First-principles data

r²SCAN predicts that CoGe3Hf3 (C2/m) has an enthalpy of formation of -0.66 eV/atom.
r2SCANh predicts that Ag40BS32Sb7 (Cm) has an enthalpy of formation of -0.21 eV/atom.
r2SCAN+rVV10 predicts that Br6GdTl3 (C2) has an enthalpy of formation of -1.38 eV/atom.
r²SCAN gives Ga2Sb2Sc5 (Cmce) an enthalpy of formation of -0.90 eV/atom.
r2SCAN+rVV10 predicts that CuO2Zr4 (Cmcm) has an enthalpy of formation of -1.74 eV/atom.
PBEsol predicts that A15 tungsten has an enthalpy of formation of 0.10 eV/atom.
r²SCAN gives gold (Au) (Fm-3m) an enthalpy of formation of 0.00 eV/atom.
r²SCAN predicts that Ni2SiY (Pnma) has an enthalpy of formation of -0.71 eV/atom.
r²SCAN gives Mn5PdS8 (F-43m) an enthalpy of formation of -0.84 eV/atom.
r²SCAN predicts that MoZn3 (I4/mmm) has an enthalpy of formation of 0.19 eV/atom.
PBEsol gives BiGaSn2 (I-42d) an enthalpy of formation of 0.08 eV/atom.
r²SCAN predicts that CoGdSi (P4/nmm) has an enthalpy of formation of -0.67 eV/atom.
r²SCAN predicts that Ag2BaMg5 (Immm) has an enthalpy of formation of -0.15 eV/atom.
r²SCAN predicts that CMn3Si (Cmcm) has an enthalpy of formation of -0.23 eV/atom.
r²SCAN predicts that β-strontium disilicide (I4_1/amd) has an enthalpy of formation of -0.41 eV/atom. As measured, it has a formation enthalpy of -120.9 kJ/mol (298 K, Knudsen effusion mass spectrometry and weight loss).
r2SCAN+U gives BaCaFeF7 (P21/c) an enthalpy of formation of -3.60 eV/atom.
HSE06+D3 gives BeAl2SiN4 (I-4) an enthalpy of formation of -1.46 eV/atom.
r2SCAN+rVV10 predicts that Ag2GaInO4 (P-3m1) has an enthalpy of formation of -1.32 eV/atom.
HSE06 predicts that BaTi5O11 (P21/c) has an enthalpy of formation of -3.23 eV/atom.
r2SCAN+rVV10 gives Cu2Se5Sr2Zr (C2/m) an enthalpy of formation of -1.49 eV/atom.
r²SCAN gives FeSi-type ruthenium monosilicide (P2_13) an enthalpy of formation of -0.66 eV/atom. As measured, RuSi (phase not stated) has a formation enthalpy of -67 kJ/mol (298 K).
r²SCAN gives GdPd2In (Fm-3m) an enthalpy of formation of -0.81 eV/atom.
r²SCAN predicts that alpha-boron trioxide (P3_121) has an enthalpy of formation of -2.54 eV/atom. In experiments on B2O3 (P3121), the formation enthalpy is -1273.5 kJ/mol (hexagonal, 298 K).
HSE06+D3 gives Sn2Te3 (R-3m) an enthalpy of formation of -0.25 eV/atom.